Computed values

LDA gives cubic zinc-blende Zn0.67Mg0.33O with Ti substituted on 2.08% of the cation sites and 2.08% of the cation sites left vacant for charge compensation (unstressed, disorder represented by a single Zn30Mg16TiO48 quasirandom cell) (remark: not checked against measurements) a unit-cell dimension a of 4.502 Å.
PBEsol gives the Ruddlesden-Popper phase Sr3Ti2O7 with 2 La-for-Sr and 2 Sc-for-Ti substitutions per 2 formula units (lowest arrangement found, stress-free, space group P-1, the ideal Ruddlesden-Popper cell's axes a ≤ b) (remark: not checked against measurements) a length of lattice vector a of 3.968 Å, a b lattice parameter of 3.992 Å, a length of lattice vector c of 20.215 Å, a volume per formula unit of 160.13 Å³, a mean angle subtended at a shared anion by adjacent octahedral cations of 167.2 deg and a maximum deviation from 90° of the angles between lattice vectors of 0.2 deg.
RPBE gives L1₁-ordered CuPt an a (hexagonal axes) of 2.757 Å and a c (hexagonal axes) of 13.073 Å.
r2SCAN gives Cu2PTi [I41/amd] a length of lattice vector a of 3.500 Å and a length of lattice vector c of 33.180 Å.
PBEsol gives Mg2Ni3Si [R-3m] a length of lattice vector a of 4.9417 Å and a length of lattice vector c of 10.9522 Å. Measurements on it find a = 5.004, c = 11.089 Å.
r2SCAN predicts that wurtzite ZnO with Li on 25% of the cation sites and Al on 25% of the cation sites (stress-free, one quasi-random Zn24Li12Al12O48 cell) (remark: not checked against measurements) has a unit-cell dimension a of 3.168 Å and a unit-cell dimension along the c axis of 5.049 Å.
r2SCAN gives CsCl-type GaRh a length of lattice vector a of 3.003 Å. Experiment gives GaRh (Pm-3m) a = 3.01 Å (CsCl type).
PBEsol predicts that wurtzite GaN with Zn on 8.33% of the cation sites and Zr on 8.33% of the cation sites ((0001) film at -2% biaxial strain, one quasi-random Ga40Zn4Zr4N48 cell) (remark: not checked against measurements) has a unit-cell dimension a of 3.162 Å and a unit-cell dimension along the c axis of 5.270 Å.
r2SCAN+rVV10 gives BaSnO3 with the perovskite structure ((001)-oriented film under -2% biaxial strain, space group I4/mcm, pseudocubic setting with a ≤ b) (remark: not checked against measurements) a length of lattice vector a of 4.039 Å, a b lattice parameter of 4.039 Å, a length of lattice vector c of 4.178 Å, a volume per formula unit of 68.14 Å³ and a mean angle subtended at a shared anion by adjacent octahedral cations of 176.7 deg.
r2SCAN predicts that C15 HfNi2 [Fd-3m] has a length of lattice vector a of 6.864 Å. Experimentally, HfNi2 (Fd-3m) has a = 6.906 Å (diffraction).
PBEsol gives indium- and gadolinium-codoped wurtzite AlN, with 16.7% and 16.7% of cation sites occupied, respectively (unstressed, disorder represented by a single Al32In8Gd8N48 quasirandom cell) (remark: not checked against measurements) a unit-cell dimension a of 3.298 Å and a unit-cell dimension along the c axis of 5.233 Å.
r2SCAN gives W2OsB2 [Pnnm] (axes c < a < b) a length of lattice vector a of 7.546 Å, a b-axis lattice constant of 9.636 Å and a length of lattice vector c of 3.069 Å.
LDA gives Y-substituted perovskite SrTiO3 (1 Y_Ti + 1 H_i per 4 f.u.) (most favorable arrangement found, cell and ions relaxed, space group P1, referred to pseudo-cubic axes a ≤ b ≤ c) (remark: not checked against measurements) a length of lattice vector a of 3.860 Å, a b lattice parameter of 3.921 Å, a length of lattice vector c of 4.099 Å, a volume per formula unit of 62.04 Å³, a mean angle subtended at a shared anion by adjacent octahedral cations of 162.6 deg and a maximum deviation from 90° of the angles between lattice vectors of 0.6 deg.
r2SCAN gives Ga-substituted wurtzite Al0.75Sc0.25N (8.33% cation-site substitution) ((0001) film, -3% biaxial strain, one Al32Sc12Ga4N48 SQS) (remark: not checked against measurements) a unit-cell dimension a of 3.130 Å and a unit-cell dimension along the c axis of 5.175 Å.
LDA gives Y-substituted wurtzite GaN (8.33% cation-site substitution) ((0001) film, +1% biaxial strain, one Ga44Y4N48 SQS) (remark: not checked against measurements) a unit-cell dimension a of 3.238 Å and a unit-cell dimension along the c axis of 5.138 Å.
PBEsol gives polar orthorhombic Hf0.5Zr0.5O2 (space group 29) with cation-site Ga at 6.25% and compensating O vacancies on 1.56% of the O sublattice ((111) film, -1% biaxial strain, one Hf15Zr15Ga2O63 SQS) (remark: not checked against measurements) a unit-cell dimension a of 5.212 Å, a unit-cell parameter b of 5.012 Å and a unit-cell dimension along the c axis of 5.034 Å.